compound, space group, system, theory, bulk modulus B [GPa], measured
Fr2Se2S, Cmc2_1, -, PBEsol, 11, -
Ti3RuZnCd, I4/mmm, -, r2SCAN, 139, -
molybdenum monophosphide (MoP), P-6m2, -, PBEsol, 238, "bulk modulus = 213 GPa (WC-type hexagonal, powder, 300 K, high-pressure synchrotron XRD)"
ZrPtCuSn, F-43m, -, PBEsol, 158, -
La2IrRh, Fm-3m, -, PBEsol, 106, -
Hf4InSnN2, P-6m2, -, PBEsol, 160, -
Zn3CdO4, P-43m, -, PET-MAD-S 1.6 (machine-learned potential), 136, -
double perovskite strontium aluminum tantalate, -, at 10 GPa, PBEsol, 227, -
CdHg3S2Te2, R3m, -, Stillinger-Weber (force field), 51, -
Nb5Ta2, R-3m, -, PBEsol, 189, -
Sc3AgAl2, P4/mmm, -, SevenNet-l3i5 (machine-learned potential), 74, -
Ta8Co3Si, P422, -, HSE06, 238, -